Simulation summary

tetragonal rutile vanadium dioxide, uniaxial [110] strain of +1.5% by DFT-PBEsol → atomic volume 9.7 A^3/atom; vs lab value: unstrained VO2 (P42/mnm): volume 9.77 Å³/atom (diffraction)
monoclinic H₈SeSr₈Te₃ (C2/m, monoclinic) by DFT-PBEsol → atomic volume 21.2 A^3/atom
Cu2CdSiSeS3 (P1) by DFT-r2SCAN → atomic volume 20.0 A^3/atom
trigonal Cd₅S₅SnTe (P3m1, trigonal) by DFT-r2SCAN → atomic volume 22.6 A^3/atom
monoclinic AuInNi₄ (C2/m, monoclinic), pressure: 2.5 GPa by CHGNet 0.3.0 (machine-learned potential) (remark: doubtful: it relaxed to a cell whose proportions differ from the given one's by over 8%) → atomic volume 13.4 A^3/atom
orthorhombic CoV₅ (Cmmm, orthorhombic) by MEAM (force field) → atomic volume 13.1 A^3/atom
Ge3SeTe2 (Pmmn), +2% biaxial strain in the (100) plane by MACE-MPA-0 (machine-learned potential) → atomic volume 26.8 A^3/atom
trigonal As₂BaHfO₈ (P-3m1, trigonal) by optPBE-vdW → atomic volume 16.7 A^3/atom
Sc2Ni2Ge3 (Cmcm) by PET-OMat-S (machine-learned potential) → atomic volume 16.0 A^3/atom
Ga5AlN2As4 (Cm), +1.5% uniaxial strain along [001] by DFT-PBEsol → atomic volume 18.4 A^3/atom
triclinic Au₆TiY (P1, triclinic), ordered, space group P1, 67% unlike pairs by DFT-PBEsol → atomic volume 17.8 A^3/atom
tetragonal Al₄Cr₃ (I4/mmm, tetragonal) by SCAN → atomic volume 13.3 A^3/atom
cubic Xe (xenon) (Fm-3m, cubic) by vdW-DF3-opt2 → atomic volume 57.2 A^3/atom
monoclinic LaNbO₆Sr₂ (C2/m, monoclinic) by MACE-MPA-0 (machine-learned potential) → atomic volume 15.6 A^3/atom
CrFe5Al2 (I4/mmm) by PET-OMat-S (machine-learned potential) → atomic volume 11.4 A^3/atom
orthorhombic Cd₂HgTe₃ (Imm2, orthorhombic) by DFT-r2SCAN → atomic volume 35.4 A^3/atom
cubic AuMo₂Se₄ (Fd-3m, cubic) by N12 (remark: not the ground state; doubtful) → atomic volume 21.3 A^3/atom
tetragonal Ba₂O₆ScSn (P4/mmm, tetragonal), ordered, space group P4/mmm, 33% unlike pairs by PET-OMat-S (machine-learned potential) → atomic volume 14.9 A^3/atom
trigonal Ba₂InLi₆ (P-3m1, trigonal), uniaxial [0001] strain of +3% by DFT-HSE06 → atomic volume 29.7 A^3/atom
Ga3Al4BN8 (P3m1) by PET-OMat-S (machine-learned potential) → atomic volume 10.5 A^3/atom
tetragonal AgMg₃Y₄ (P4/mmm, tetragonal), biaxially strained by -1.5% in the (110) plane by PET-OMat-S (machine-learned potential) → atomic volume 25.9 A^3/atom
monoclinic Be₂F₅K (C2, monoclinic) by DFT-r2SCAN → atomic volume 12.8 A^3/atom
PdInSn (R3m) by SevenNet-0 (machine-learned potential) → atomic volume 22.3 A^3/atom
tetragonal Co₂GePdSi₂ (P4/mmm, tetragonal), pressure: 3 GPa by DFT-r2SCAN → atomic volume 12.0 A^3/atom
double perovskite strontium nickel tungstate (I4/m, tetragonal), uniaxial [001] strain of -2% by CHGNet 0.3.0 (machine-learned potential) → atomic volume 12.7 A^3/atom; vs lab value: unstrained Sr2NiWO6 (I4/m): volume 12.22 Å³/atom (diffraction)
monoclinic Au₂Ge₂Sc₃Zn₂ (Cm, monoclinic) by r²SCAN+SOC → atomic volume 17.9 A^3/atom
orthorhombic Ge₃Si₄Sn (Amm2, orthorhombic), pressure: 4 GPa by DFT-PBEsol → atomic volume 21.7 A^3/atom
monoclinic I₄Li₂Mg (P2/m, monoclinic) by DFT-PBEsol → atomic volume 29.4 A^3/atom
β-manganese dioxide, biaxially strained by -0.75% in the (001) plane by DFT-PBEsol → atomic volume 8.9 A^3/atom; vs lab value: unstrained MnO2 (P42/mnm): volume 9.25 Å³/atom (diffraction)
LiFeI4 (P2/m), spins ferromagnetic by rev-vdW-DF2 → atomic volume 30.8 A^3/atom
hexagonal GeNb₃O₆ (P6₃22, hexagonal), biaxially strained by -0.8% in the (0001) plane by DFT-r2SCAN → atomic volume 13.0 A^3/atom
orthorhombic Cu₂Ge₃SnSr₂ (Amm2, orthorhombic) by DFT-r2SCAN → atomic volume 21.9 A^3/atom